{"compound": "3C-SiC", "space_group": "F-43m, no. 216", "system": "under uniaxial strain of +1.2% in the [001] direction", "method": "EDIP (force field)", "ΔE vs. the undeformed cell [meV atom⁻¹]": 1.489, "σ_uniaxial (tensile > 0) [GPa]": 3.827}
{"compound": "Mg14AlSb", "space_group": "P-6m2, no. 187", "system": "-1.2% isotropic strain within the (10-10) plane", "method": "DFT-r2SCAN", "calculated band gap [eV]": 0.00}
{"compound": "In3GaAl2N6", "space_group": "Cm, no. 8", "system": "+1.2% isotropic strain within the (001) plane", "method": "DFT-PBEsol", "calculated lowest direct bandgap [eV]": 0.863}
{"compound": "V4C", "space_group": "Pm-3m", "method": "DFT-PBE", "atomic volume [Å3/atom]": 12.6}
{"compound": "RuCo2NiSi8", "space_group": "R3m, no. 160", "system": "P = 2.5 GPa", "method": "PET-OMAD-S (machine-learned potential)", "atomic volume [Å3/atom]": 13.0}
{"compound": "SbBN2", "space_group": "P-6m2, no. 187", "method": "rev-vdW-DF2", "density of states N(E) averaged over approximately E_F ± 0.4 eV [states/eV per atom]": 0.209}
{"compound": "SnC", "space_group": "P63mc, no. 186", "system": "initial structure: P63mc", "method": "MACE-MPA-0 (machine-learned potential)", "formation enthalpy [eV/atom]": 0.74}
{"compound": "LiPO2", "space_group": "P3m1", "method": "SevenNet-0+D3(BJ) (machine-learned potential)", "min. optical phonon freq. at Γ (imag. as negative) [1/cm]": -313.0}
{"compound": "TaN", "space_group": "P-62m, no. 189", "system": "+3% isotropic strain within the (0001) plane", "method": "rVV10", "remark": "doubtful", "density of states N(E) averaged over approximately E_F ± 0.2 eV [states/eV per atom]": 0.099}
{"compound": "Ga6AlP3As4", "space_group": "R3m, no. 160", "system": "under biaxial strain of +2% in the (0001) plane, other dimensions fixed", "method": "DFT-PBEsol", "hole conductivity effective mass (directional harmonic mean) [m_e]": 0.135, "ΔE vs. the undeformed cell [meV atom⁻¹]": 9.311, "average of the two in-plane principal stresses (tension taken as positive) [GPa]": 3.452}
{"compound": "trigonal kalsilite (KAlSiO4)", "system": "-1% isotropic strain within the (0001) plane", "method": "PET-OMat-S (machine-learned potential)", "ΔE vs. the undeformed cell [meV atom⁻¹]": 1.142, "average of the two in-plane principal stresses (tension taken as positive) [GPa]": -1.247}
{"compound": "CaMnBi2", "space_group": "P4/nmm", "method": "PW91", "remark": "not the ground state", "total magnetic moment per atom [Bohr magnetons per atom]": 1.04}
{"compound": "BP", "space_group": "P-6m2, no. 187", "system": "under biaxial strain of +2% in the (0001) plane, other dimensions fixed", "method": "rev-vdW-DF2", "min. optical phonon freq. at Γ (imag. as negative) [1/cm]": 40.56}
{"compound": "V4NbC5", "space_group": "I4/mmm, no. 139", "method": "PET-OMat-S (machine-learned potential)", "atomic volume [Å3/atom]": 9.6}
{"compound": "NbMoN2", "space_group": "P63/mmc, no. 194", "method": "DFT-PBEsol", "density of states N(E) averaged over approximately E_F ± 0.2 eV [states/eV per atom]": 0.326}
{"compound": "CuAs2", "space_group": "Pnnm, no. 58", "method": "DFT (LDA)", "calculated band gap [eV]": 0.00}
{"compound": "InGaP2", "space_group": "Cm", "method": "DFT-PBE", "atomic volume [Å3/atom]": 23.6}
{"compound": "CsCl-type MnNi", "system": "+1.2% isotropic strain within the (110) plane", "method": "PET-OMat-S (machine-learned potential)", "remark": "not the ground state", "ΔE vs. the undeformed cell [meV atom⁻¹]": 2.935, "average of the two in-plane principal stresses (tension taken as positive) [GPa]": 3.115}
{"compound": "Ba2ZrTiO6", "space_group": "Fm-3m, no. 225", "method": "RPBE", "hole conductivity effective mass (directional harmonic mean) [m_e]": 1.245}
{"compound": "Li3AgAuH5", "space_group": "Imm2, no. 44", "method": "PBE+D3(BJ)", "atomic volume [Å3/atom]": 9.2}
{"compound": "ordered WS0.25Se1.75", "space_group": "P3m1, no. 156", "system": "+2.4% isotropic strain within the (0001) plane", "method": "DFT-PBE", "CBM effective mass [m_e]": 0.46}
{"compound": "AlSc4N5", "space_group": "I4/m", "system": "+1.5% uniaxial strain along [001]", "method": "DFT-PBEsol", "lattice parameter a [Å]": 6.925, "c [Å]": 4.495, "density [g/cm3]": 4.264, "mean NN distance [Å]": 2.148, "minimum first-shell distance around Sc [Å]": 2.177, "distance from scandium to the furthest atom in its first coordination sphere [Å]": 2.258}
{"compound": "Rb2PtF6", "space_group": "P-3m1, no. 164", "system": "shear strain of +2.25% between the [11-20] and [1-100] directions", "method": "DFT-PBE", "min. optical phonon freq. at Γ (imag. as negative) [1/cm]": 49.89, "mean clamped-ion dielectric constant": 2.329, "directionally averaged long-wavelength refractive index": 1.526, "experimental value": "unstrained Rb2PtF6 (P-3m1): refractive index 1.542 (powder, at 589 nm, in the basal plane, grain immersion in white light)"}
{"compound": "Ga2AlP3", "space_group": "I-4m2, no. 119", "system": "under uniaxial strain of +1% in the [100] direction, other dimensions fixed", "method": "DFT-PBEsol", "ΔE vs. the undeformed cell [meV atom⁻¹]": 0.916, "σ_uniaxial (tensile > 0) [GPa]": 1.589}